Calculated properties

formula; symmetry; functional; atomic volume [Å³ per atom]; experiment
Mo₃InS₃; P6₃/m; r2SCAN; 20.8; -
MgCdZn₂O₄; P4mm; rev-vdW-DF2; 13.4; -
ordered Hf₀.₂₅Zr₀.₇₅O₂; C2/c; MACE-MPA-0 (machine-learned potential); 11.7; -
BeSO₄; F-43m; PBE; 15.1; BeSO4 (I-4): volume 11.59 Å³/atom (diffraction)